Calculated properties

Within mBEEF, Li2MgSiS4 in I-4 (remark: doubtful: it includes the strain energy of another functional's geometry) is found to have a heat of formation of -1.36 eV atom⁻¹.

ZrTi2WC4 in C2/m was studied in SOGGA11, where its heat of formation equals -0.91 eV atom⁻¹.

SrSn3Ti4O12 in Amm2 was studied in MACE-MPA-0+D3(BJ) (machine-learned potential), where its heat of formation equals -2.73 eV atom⁻¹.

Within r2SCAN-L, Au2CuIn in I-4m2 (remark: doubtful: it includes the strain energy of another functional's geometry) is found to have a heat of formation of -0.07 eV atom⁻¹.

Within PET-OMat-S (machine-learned potential), Ta4V in I4/m is found to have a heat of formation of 0.02 eV atom⁻¹.

Within r2SCAN+rVV10, Ca2Ni3As in R-3m (remark: doubtful: it includes the strain energy of another functional's geometry) is found to have a heat of formation of -0.39 eV atom⁻¹.

Within DFT (LDA), TiBi in P63/mmc (started as P63/mmc) (remark: doubtful: it includes the strain energy of another functional's geometry) is found to have a heat of formation of -0.14 eV atom⁻¹.

Within DFT-PBEsol, calcium metaniobate (CaNb2O6) in C2/m is found to have a heat of formation of -2.97 eV atom⁻¹. Experiment gives CaNb2O6 (Pbcn) a formation enthalpy of -2664 kJ/mol (powder, 298.15 K).

Within DFT-PBEsol, Mn2CoPd9 in I4/mmm (I4/mmm atomic arrangement with 56% mixed pairs) is found to have a heat of formation of -0.10 eV atom⁻¹.

Within r2SCAN+D3(BJ), Hf3Zr3S2Se10 in Cm is found to have a heat of formation of -1.62 eV atom⁻¹.

Zr2AuNiCu2In2 in P-4m2 was studied in r2SCAN+rVV10, where its heat of formation equals -0.41 eV atom⁻¹.

Within DFT-HSE06, UZn2Ge2 in I4/mmm (remark: doubtful: it includes the strain energy of another functional's geometry) is found to have a heat of formation of -0.31 eV atom⁻¹.

Within vdW-DF2, Ag3Rh3Ir6Al4 in Cm (remark: doubtful: it includes the strain energy of another functional's geometry) is found to have a heat of formation of -0.07 eV atom⁻¹.

YMnCuSb2 in I-4m2 was studied in DFT-HSE06 (remark: not the ground state; doubtful: it includes the strain energy of another functional's geometry), where its heat of formation equals -0.42 eV atom⁻¹.

Within DFT-PBEsol, CsMg2Cd2As3 in Pmmm is found to have a heat of formation of -0.46 eV atom⁻¹.

Within MS-PBEl, germanium(IV) sulfide (GeS2) in Fd-3m is found to have a heat of formation of -0.13 eV atom⁻¹. When GeS2 (P21/c) is measured, the formation enthalpy is -0.431 eV per atom (at 298 K, by fluorine bomb calorimetry).

In4Al2N3Sb3 in P3m1 was studied in DFT-r2SCAN, where its heat of formation equals -0.07 eV atom⁻¹.

CdSn4S2Te3 in I4/mmm was studied in DFT-PBEsol, where its heat of formation equals -0.30 eV atom⁻¹.

V2CoAl in Immm was studied in DFT-PBEsol, where its heat of formation equals -0.33 eV atom⁻¹.

Within DFT (LDA), dicalcium stannate (Ca2SnO4) in Fddd (remark: doubtful: it includes the strain energy of another functional's geometry) is found to have a heat of formation of -2.70 eV atom⁻¹.

NaAgSe in Cmme was studied in DFT-PBEsol, where its heat of formation equals -0.51 eV atom⁻¹.

Na2ScTiO4 in P2/m was studied in optB88-vdW (remark: doubtful: it includes the strain energy of another functional's geometry), where its heat of formation equals -3.07 eV atom⁻¹.

MgHg3Se2Te2 in Cmm2 was studied in BEEF-vdW, where its heat of formation equals -0.30 eV atom⁻¹.

LuAgTeSe in P2/m was studied in SCAN+rVV10, where its heat of formation equals -1.07 eV atom⁻¹.

CsRbZn2Bi2 in P4mm was studied in mBEEF (remark: doubtful: it includes the strain energy of another functional's geometry), where its heat of formation equals -0.28 eV atom⁻¹.

Within DFT-r2SCAN, KUO3 in Pm-3m is found to have a heat of formation of -3.28 eV atom⁻¹. Experiment gives KUO3 (Pm-3m) a formation enthalpy of -1522.9 kJ/mol (powder, 298.15 K, solution calorimetry).

Ti3PbO in Pm-3m was studied in DFT-r2SCAN (remark: doubtful), where its heat of formation equals -1.14 eV atom⁻¹.

CaBiF6 in P-3 was studied in DFT-r2SCAN (remark: doubtful: it includes the strain energy of another functional's geometry), where its heat of formation equals -2.77 eV atom⁻¹.

Within PET-OMat-S (machine-learned potential), In2B2As3P in Fmm2 is found to have a heat of formation of 0.16 eV atom⁻¹.

Within rVV10+SOC, Y2TiHf3Ir6 in Immm is found to have a heat of formation of -0.79 eV atom⁻¹.

Within DFT-r2SCAN, Ta5W4Co in P4/mmm is found to have a heat of formation of -0.07 eV atom⁻¹.

Within r2SCAN+rVV10, Hf2Sn2SSe7 in P3m1 (remark: doubtful: it includes the strain energy of another functional's geometry) is found to have a heat of formation of -1.03 eV atom⁻¹.